Formula & Space group & Case & Theory & Remark & Result & experiment \\
\hline
GaGd & Cmcm & +0.5% biaxial strain in the (001) plane & DFT (PBEsol) & - & d$_{max}$ from Gd to its first coordination shell 3.176 Å; strain component in the direction normal to (001) -0.398 % & - \\
w-AlN & - & - & r2SCAN meta-GGA & - & bulk modulus 212 GPa & bulk modulus = 220 GPa (wurtzite) \\
La$_{2}$O$_{6}$SnTi & R$\bar{3}$ & - & r2SCAN0 & - & calculated lowest direct bandgap 3.179 eV & - \\
Al$_{3}$As$_{2}$P & P3m1 & - & DFT-LDA & without LO-TO splitting & highest phonon wavenumber at q = 0 (without LO–TO splitting) 435 cm^-1 & - \\
GeO$_{4}$Si & Cmmm & - & SCAN & - & atomic volume 8.6 Å³/atom & - \\
BiFeO3 & R3m & - & DFT (PBEsol) & - & E$_{f}$ -1.24 eV atom⁻¹ & - \\
C$_{5}$NbTa$_{2}$V$_{2}$ & Cm & +1.2% shear strain between [100] and [010] & DFT (PBE) & - & calculated bandgap 0.00 eV & - \\
CdCl$_{6}$Ge & - & free-standing 2D crystal & MACE-MPA-0 (machine-learned potential) & - & lowest ω$_{opt}$(Γ) (< 0 if imaginary) 50.13 cm^-1 & - \\
beta-Si3N4 & P63/m & started as P63/m & DFT (PBE) & - & G$_{H}$ 120.5 GPa; Young's modulus E in the Hill approximation 308.4 GPa; elastic stiffness constant C$_{11}$ 401.6 GPa; elastic stiffness constant C$_{12}$ 180.2 GPa; elastic stiffness constant C$_{13}$ 102.4 GPa & shear modulus = 123 GPa (β), Young's modulus = 310 GPa (ceramic, hot-pressed, Si3N4 > 95%), C11 = 433 GPa (β, single crystal), C12 = 195 GPa (β, single crystal), C13 = 120 GPa (β) \\
AgGaTe$_{2}$ & I$\bar{4}$2d & - & DFT (PBEsol) & - & cell length a 6.271 Å; cell parameter along the c axis 12.14 Å; ρ 6.024 g/cm^3; average nearest-neighbour interatomic distance 2.662 Å & a = 6.301, c = 11.96 Å (chalcopyrite, 298 K), density = 6.05 g/cm³ (chalcopyrite, X-ray) \\
beta-quartz GeO$_{2}$ & P6$_{2}$22 & - & r2SCAN meta-GGA & doubtful & hole effective mass (harmonic mean over directions) 3.520 m0 & - \\
S$_{3}$Zr & P2$_{1}$/m & on the lattice of ZrSe3 & r2SCAN+D3(BJ) & - & calculated bandgap 1.63 eV & unstrained S3Zr (monoclinic, P21/m): optical gap = 2.17 eV (single crystal, optical transmission) \\
Hf2TaSe6 & P-3m1 & - & vdW-DF & - & E$_{f}$ -1.17 eV atom⁻¹ & - \\
Cd$_{4}$HgSe$_{2}$Te$_{3}$ & Imm2 & +1% biaxial strain in the (100) plane & DFT (PBEsol) & - & cell length a 4.461 Å; lattice parameter b 4.549 Å; cell parameter along the c axis 31.67 Å; ρ 6.154 g/cm^3; average nearest-neighbour interatomic distance 2.739 Å; distance from mercury to the closest atom in its first coordination shell 2.814 Å & - \\
MgZn$_{2}$ & C2/m & - & DFT (PBE) & - & electronic DOS in a window of about ±0.2 eV centered on the Fermi energy 0.297 states/eV per atom; ΔE (vs. P63/mmc phase) 86.66 meV atom⁻¹ & - \\
TlTaO4 & Cmc21 & +0.8% biaxial strain in the (001) plane & MACE-MPA-0 (machine-learned potential) & - & atomic volume 14.7 Å³/atom & - \\
BrClK$_{2}$ & R$\bar{3}$m & - & DFT (PBE) & - & E$_{f}$ -1.96 eV atom⁻¹ & - \\
GeHf$_{3}$O$_{8}$ & P$\bar{4}$m2 & - & HSE06 hybrid DFT & - & calculated bandgap 2.49 eV & - \\
As$_{4}$GaIn$_{3}$ & P$\bar{4}$3m & +1.6% uniaxial strain along [111], other dimensions held & DFT (PBE) & - & elastic strain energy 1.831 meV atom⁻¹ & - \\
B3 AlAs & - & +4.5% uniaxial strain along [001], other dimensions held & HSE06@PBE & - & calculated lowest direct bandgap 2.058 eV & unstrained AlAs (F-43m): smallest direct gap = 3.0 eV (approximate) \\
La2NiZnO6 & R-3 & +3% uniaxial strain along [0001], other dimensions held & DFT (PBEsol) & - & average nearest-neighbour interatomic distance 2.012 Å; distance from nickel to the closest atom in its first coordination shell 1.893 Å; d$_{max}$ from Ni to its first coordination shell 1.893 Å & - \\
BaGdSi4 & Immm & +1% biaxial strain in the (010) plane & SevenNet-0 (machine-learned potential) & - & atomic volume 22.7 Å³/atom & - \\
HfO$_{9}$Pb$_{3}$Ti$_{2}$ & Pm & - & DFT (PBE) & - & atomic volume 13.6 Å³/atom & - \\
FeMn$_{2}$Si & Fm$\bar{3}$m & - & SevenNet-l3i5 (machine-learned potential) & not the ground state; without LO-TO splitting & highest phonon wavenumber at q = 0 (without LO–TO splitting) 327 cm^-1 & - \\
CHfO$_{6}$Si & P1 & - & SCAN & - & hole effective mass (harmonic mean over directions) 2.696 m0 & - \\
NbReS$_{2}$Se$_{2}$ & P$\bar{6}$m2 & - & DFT (PBEsol) & - & magnetic moment per atom 0.05 μB/atom & - \\
Mg$_{4}$N$_{4}$V & P$\bar{4}$3m & +1.2% biaxial strain in the (001) plane & DFT (PBEsol) & - & calculated bandgap 0.00 eV & - \\
MoS$_{4}$W & - & free-standing 2D crystal, +1% biaxial strain in its plane & DFT (PBEsol) & - & electron affinity 4.37 eV & - \\
Nb$_{3}$O$_{8}$W & P2/m & at 5 GPa & DFT (PBE) & - & cell length a 4.953 Å; lattice parameter b 2.828 Å; cell parameter along the c axis 9.921 Å; ρ 7.058 g/cm^3; average nearest-neighbour interatomic distance 1.996 Å; distance from oxygen to the closest atom in its first coordination shell 1.964 Å & - \\
LiSbZn & P6$_{3}$mc & - & DFT-LDA & - & cell length a 4.328 Å; cell parameter along the c axis 7.004 Å; ρ 5.672 g/cm^3; average nearest-neighbour interatomic distance 2.668 Å; distance from antimony to the closest atom in its first coordination shell 2.631 Å; d$_{max}$ from Sb to its first coordination shell 3.169 Å & a = 4.428, c = 7.154 Å (powder XRD), density = 5.222 g/cm³ (GaGeLi type) \\
CoCuPt & P3m1 & +0.8% biaxial strain in the (0001) plane & MACE-MPA-0 (machine-learned potential) & - & atomic volume 13.4 Å³/atom & - \\
Al$_{2}$GaN$_{4}$Sb & P3m1 & - & DFT-LDA & - & calculated bandgap 0.00 eV & - \\